Simulation summary

1. SrFeO3 (space group P63/mmc): r²SCAN volume 11 Å³/atom
2. hexagonal EuB2 (space group P6/mmm, no. 191): r²SCAN largest atomic moment 6.64 μB, magnetisation 2.13 T, size of the spin polarisation at Fermi level 62 %, lead of parallel spins over the best other order 21.2 meV per magnetic atom
3. rhombohedral Li2Ga3 (space group R-3m, no. 166): r²SCAN net magnetic moment 0.0 μB/atom
4. rhombohedral CePt5Sb (space group R-3, no. 148): GGA-PBE density 15.59 g/cm³, energy above competing phases -8 meV/atom, cohesive energy 5.66 eV/atom, states at Fermi level 0.73 per eV per atom
5. hexagonal BaTaS3 (space group P63/mmc, no. 194): HSEsol calculated band gap 0.0 eV
6. tetragonal BaMnCoP2 (space group P4/nmm, no. 129), double counting: fixed, kelvin: 600: PBEsol+DMFT at 600 K with a fixed double counting, paramagnetic paramagnet's gap by DMFT 0.0 eV, paramagnet's largest lasting local moment along one axis by DMFT 3.1 μB, largest instantaneous local moment along one axis by DMFT 3.39 μB
7. monoclinic strontium metasilicate (SrSiO3) (space group Cm, no. 8): DD-r²SCANH with spin-orbit coupling excess of the least direct gap over the band gap by DD-r2SCANH 0.03 eV
8. trigonal CaMg2Bi2 (space group P-3m1, no. 164): HSE calculated band gap 1.1 eV
9. wolframite-type manganese(II) molybdate: r²SCAN+U largest strain on filling it with Li 13.4 %
10. Ni2HfTe3 (space group P21/m): r²SCAN+rVV10 volume 24 Å³/atom
11. gamma-sodium ferrite: GGA-PBE volume 14 Å³/atom; vs measured: NaFeO2 (Pna21): volume = 13.60 Å³/atom (diffraction)
12. cubic Rb2LiInF6 (space group Fm-3m, no. 225): r²SCAN density 4.59 g/cm³, energy above competing phases -24 meV/atom, cohesive energy 4.10 eV/atom
13. cubic AcB6 (space group Pm-3m, no. 221): r²SCAN formation energy -0.6 eV/atom
14. triclinic GeSiH6Br2 (space group P-1, no. 2): r²SCAN+D4 density 2.54 g/cm³, energy above competing phases 50 meV/atom
15. Cu2ZnO3 (space group I-4m2), bands: r2scan: constrained RPA (on r²SCAN's bands without spin) repulsion U in the frontier d bands by constrained RPA 2.9 eV, ratio U/W of the frontier d bands by constrained RPA 1.88, ratio of the cost of moving an electron between two ions to its orbitals' spread by hopping 1.76
16. rhombohedral Sc2Mn3Fe (space group R-3m, no. 166): r²SCAN density 5.22 g/cm³, energy above competing phases 77 meV/atom, cohesive energy 3.80 eV/atom, states at Fermi level 0.84 per eV per atom
17. rhombohedral zirconium(II) iodide (ZrI2) (space group R-3, no. 148): r²SCAN+D3 net magnetic moment 0.1 μB/atom
18. CuNiO(SO4) (space group C2/c): r²SCAN calculated least direct gap 1.19 eV
19. BaSc2OF6 (space group Cmmm): r²SCAN density 4.23 g/cm³, cohesive energy 5.99 eV/atom
20. orthorhombic Cs2AuBi (space group Cmcm, no. 63): r²SCAN density 6.25 g/cm³, energy above competing phases -41 meV/atom, cohesive energy 2.32 eV/atom
21. orthorhombic KAu3Sn3 (space group Pmmn, no. 59): GGA-PBE formation energy -0.3 eV/atom
22. orthorhombic TcNiSi (space group Pnma, no. 62): the RPA on formation and cohesion (on PBEsol's orbitals) formation energy by the RPA -0.43 eV per atom
23. trigonal Zn2Al (space group P-3m1, no. 164): r²SCAN shear modulus 34 GPa, Young's modulus 91 GPa
24. LiZnAs (space group P4/nmm): r²SCAN+rVV10 formation energy -0.5 eV/atom